DFT results

crystal & space group & method & remark & result & expt. \\
\hline
GaAl$_5$N$_6$ & R3 & SevenNet-l3i5 (machine-learned potential) & - & c$_{44}$ 103.2 GPa; ν (Hill average) 0.257; theoretical Vickers hardness (H$_v$, empirical model) 16.79 GPa; isotropic aggregate V$_P$ 9.586 km s⁻¹; polycrystalline shear wave velocity 5.484 km s⁻¹; θ$_D$^el 820.6 K & - \\
SnSi$_2$ & P-3m1 & PET-MAD-S 1.6 (machine-learned potential) & - & c$_{44}$ 31.32 GPa & - \\
PbNi$_3$SnS$_2$ & R-3m & SevenNet-l3i5 (machine-learned potential) & - & c$_{44}$ 27.60 GPa & - \\
Pd$_2$CoNi & P-6m2 & EAM (force field) & - & c$_{44}$ 38.69 GPa; ν (Hill average) 0.361; isotropic aggregate V$_P$ 4.711 km s⁻¹; polycrystalline shear wave velocity 2.195 km s⁻¹; θ$_D$^el 311.1 K & - \\
ordered TlGaSe$_{1.5}$Te$_{0.5}$ & P3m1 & PET-OMAD-S+D3(BJ) (machine-learned potential) & - & c$_{44}$ 12.85 GPa & - \\
Y$_2$RhZn & P4/mmm & GGA-PBE & - & c$_{44}$ 31.21 GPa; ν (Hill average) 0.331; isotropic aggregate V$_P$ 4.223 km s⁻¹; polycrystalline shear wave velocity 2.125 km s⁻¹; θ$_D$^el 255.0 K & - \\
Ga$_2$AlNAs$_2$ & I-4m2 & PET-OMAD-S (machine-learned potential) & - & c$_{44}$ 54.25 GPa; ν (Hill average) 0.296; theoretical Vickers hardness (H$_v$, empirical model) 6.302 GPa; isotropic aggregate V$_P$ 5.385 km s⁻¹; polycrystalline shear wave velocity 2.897 km s⁻¹; θ$_D$^el 364.9 K & - \\
NbSi$_5$C$_6$ & P3m1 & PET-OMat-S (machine-learned potential) & - & c$_{44}$ 65.57 GPa & - \\
CoCuAl$_2$ & P-6m2 & EAM (force field) & doubtful: it relaxed to a cell whose proportions differ from the given one's by over 8% & c$_{44}$ 19.08 GPa; ν (Hill average) 0.352; isotropic aggregate V$_P$ 4.628 km s⁻¹; polycrystalline shear wave velocity 2.211 km s⁻¹; θ$_D$^el 307.4 K & - \\
barium (Ba) & Im-3m & r²SCAN & - & c$_{44}$ 9.28 GPa; ν (Hill average) 0.206; isotropic aggregate V$_P$ 2.170 km s⁻¹; polycrystalline shear wave velocity 1.321 km s⁻¹; θ$_D$^el 108.2 K & C44 = 10 GPa (bcc), Poisson's ratio = 0.28 (A2, 298 K), longitudinal speed of sound = 2.16 km/s, transverse speed of sound = 1160 m/s, or 1.16 km/s (295 K), Debye temperature = 110 K (bcc) \\
W$_3$ReO$_{12}$ & P4/mmm & SevenNet-l3i5 (machine-learned potential) & - & c$_{44}$ 57.21 GPa; ν (Hill average) 0.283; isotropic aggregate V$_P$ 7.457 km s⁻¹; polycrystalline shear wave velocity 4.104 km s⁻¹; θ$_D$^el 562.1 K & - \\
B2 NiMn & Pm-3m & PET-OMat-S (machine-learned potential) & - & c$_{44}$ 98.51 GPa & - \\